First-principles data

When Sr3Pt4Zn4 (space group #217) is calculated with HSE06, the bulk elastic modulus is 70 GPa.

We ran PET-OMat-S (machine-learned potential) on neutral V_Cu in CuNiIrS4 (space group #74) (supercell size: 28 atoms, reference: pure elements) and found that its formation enthalpy is 0.95 eV.

We ran optB88-vdW on the (010) facet of CaMg5Ag2 (space group #71) (13.0-Å-thick slab) and found that its calculated Eg is 0.00 eV.

When the (0001) facet of MnPt3 (space group #194) (4.5-Å-thick slab) is calculated with r²SCAN (remark: doubtful), the spin polarization around the Fermi energy is -4.33 %.

When the (110) surface of Y5Te (space group P4/mmm) (5.4 Å film) is calculated with HSE06, the density of states within about 0.2 eV of the Fermi energy is 1.018 states/eV per atom.

We ran LDA on the (001) facet of LaVO4 (space group #88) (5.9-Å-thick slab) and found that its calculated Eg is 3.34 eV. In the lab, bulk LaVO4 (monoclinic monazite, P21/c) shows a band gap of 3.4 eV (powder, 300 K, diffuse reflectance).

When Sc4N2Te3 (space group #62) is calculated with DSH, the calculated largest gap near EF is 2.099 eV and the calculated occupied-unoccupied gap is 2.099 eV.

We ran r2SCAN+D3(BJ)-ATM on neutral V_Ag (site 2 of 2) in CaAg2TeSe4 (space group #74) (supercell size: 32 atoms, reference: pure elements) (remark: doubtful: it includes the strain energy of another functional's geometry) and found that its formation enthalpy is 0.44 eV.

When the (010) facet of Cs2BaSn2S4 (space group #12) (8.3-Å-thick slab) is calculated with PBEsol, the surface energy σ is 0.25 J m⁻².

When neutral V_Ca (site 3 of 4) in Ca7Sn2GeN2 (space group #65) (24-site supercell) is calculated with HSE03, the density of states within about 0.4 eV of the Fermi energy is 0.336 states/eV per atom.

We ran PET-OMat-S (machine-learned potential) on W_Nb in HfNbMn2 (space group #123) (site fraction 1/8) and found that its ΔE_sub is 0.05 eV.

We ran HSE06+D3(BJ) on neutral V_Se (site 4 of 5) in TaSn2SSe5 (space group #156) (36-site supercell) and found that its density of states within about 0.4 eV of the Fermi energy is 0.206 states/eV per atom.

We ran r²SCAN on Mg_Zn in ordered Cd0.75Zn0.25Se (space group #25) (site fraction 1/4) and found that its lattice parameter along the a axis is 4.256 angstrom, its lattice parameter b is 8.536 angstrom, its c-axis lattice parameter is 6.040 angstrom, its mean dopant–neighbour distance over the 4 closest atoms is 2.580 angstrom and its volume change per atom is 0.904 %.

When the (100) facet of Cu2AlBS4 (space group #82) (10.1-Å-thick slab) is calculated with PBEsol, the EA is 5.04 eV.

We ran r²SCAN on the (001) facet of Sr2PdIn2 (space group #12) (11.0-Å-thick slab) and found that its E_vac − EF is 3.09 eV.

We ran r²SCAN on a (100) thin film of Ni5Ge (about 11 Å thick, with platinum in place of the outermost nickel) and found that its magnetic moment per atom is 0.32 μB per atom.

We ran PBEsol on BaHfSe3 (space group #63) (remark: doubtful: the gap is so narrow that the bands may be inverted) and found that its directionally averaged hole effective mass (harmonic mean) is 0.702 mₑ.

When FrK2NbO4 (space group #121) is calculated with PET-MAD-S 1.6 (machine-learned potential), the mean atomic volume is 22.2 Å3/atom.

We ran PBEsol on the (100) surface of SiGe (space group C2) (12.3 Å film, hydrogen-capped) and found that its EA is 3.70 eV.

When Pb_Sb (site 1 of 3) in Ba2AgZn3Sb4 (space group #21) (site fraction 1/12) is calculated with v2-sregTM, the density of states within about 0.4 eV of the Fermi energy is 0.255 states/eV per atom.

We ran EAM (force field) on Ni5PdFe2 (space group #139) and found that its polycrystalline shear wave velocity is 2.604 km/s and its Debye characteristic temperature from elastic data is 382.3 K.

When Hf_Sc in ScCuGa2 (space group #123) (site fraction 1/8) is calculated with r2SCAN+SOC, the ΔE_sub is 0.09 eV.

When neutral V_Hf in HfZr2SnSe8 (space group #164) (48-site supercell) is calculated with rVV10 (remark: doubtful: the cell, or its vacuum, may be too small for this result), the calculated occupied-unoccupied gap is 0.193 eV.

We ran r²SCAN on Pd substituting for Rh (site 2 of 3) in La2Rh4GaAs3 (space group C222) (1 in 12) and found that its density of states within about 0.4 eV of the Fermi energy is 0.612 states/eV per atom.

We ran r²SCAN on Pb_Ge in Cu2GeS3 (space group #44) (site fraction 1/5) and found that its lattice parameter along the a axis is 3.815 angstrom, its lattice parameter b is 11.23 angstrom, its c-axis lattice parameter is 5.290 angstrom, its mean dopant–neighbour distance over the 4 closest atoms is 2.651 angstrom and its volume change per atom is 3.174 %.

We ran r²SCAN on Pt4In7Fe (space group Immm) (close pair) and found that its density of states within about 0.4 eV of the Fermi energy is 0.453 states/eV per atom, its spin polarization around the Fermi energy is -26.19 %, its M_tot per cell is 6.592 μB and its largest atomic spin magnetic moment is 3.460 μB.

When a neutral C interstitial in Hf2Zr2Al3 (space group Cmmm) (28-atom cell) is calculated with optB86b-vdW, the density of states within about 0.4 eV of the Fermi energy is 0.611 states/eV per atom.

We ran HLE16 on neutral V_Ba in LiBa4Ta3O12 (space group #229) (40-site supercell) and found that its M_tot per cell is 2 μB and its largest atomic spin magnetic moment is 0.184 μB.

When YNpSb2 (space group P4/mmm) is calculated with PET-OMat-S (machine-learned potential), the bulk elastic modulus is 56 GPa.

We ran mTASK on ordered AlP0.8Sb0.2 (space group #44) and found that its directionally averaged hole effective mass (harmonic mean) is 0.347 mₑ.

We ran LDA on a neutral Mg interstitial in MgY2Ni (space group P4/mmm) (32-atom cell, from the pure elements) (remark: doubtful: it includes the strain energy of another functional's geometry) and found that its formation enthalpy is 0.10 eV.

We ran r²SCAN on Cd_Al in ZnAlAsS (space group #160) (site fraction 1/16) (remark: doubtful: the moment doesn't fit the electron count, so bands are partly filled on this k-mesh) and found that its M_tot per cell is 0.500 μB and its largest atomic spin magnetic moment is 0.051 μB.